First-principles data

compound & space group & method & result & measured \\
\hline
Mg2In2S5 & #164 & r2SCAN & computed smallest valence-to-conduction band separation at the same k-point 1.64 eV & - \\
Fe(SeO3)F & P21/c & r2SCAN+U & computed smallest valence-to-conduction band separation at the same k-point 2.77 eV & - \\
chalcopyrite ZnGeAs2 & I-42d & HSE06 & computed smallest valence-to-conduction band separation at the same k-point 1.12 eV; computed band gap including spin-orbit coupling 1.03 eV & band gap 1.15 eV \\
CuIn2AsTe2 & #119 & HSE06 & computed smallest valence-to-conduction band separation at the same k-point 0.57 eV; computed band gap including spin-orbit coupling 0.37 eV & - \\
corundum-type titanium(III) oxide & - & HSE06 & computed smallest valence-to-conduction band separation at the same k-point 0.48 eV & - \\
Pb2MoO5 & C2/m & HSE06 & computed smallest valence-to-conduction band separation at the same k-point 4.07 eV & - \\
GaAlSb2 & R3m & HSE06 & computed smallest valence-to-conduction band separation at the same k-point 1.00 eV; computed band gap including spin-orbit coupling 0.77 eV & - \\
Sr3AlSb3 & #64 & HSE06 & computed smallest valence-to-conduction band separation at the same k-point 1.03 eV; computed band gap including spin-orbit coupling 0.83 eV & band gap 0.7 eV \\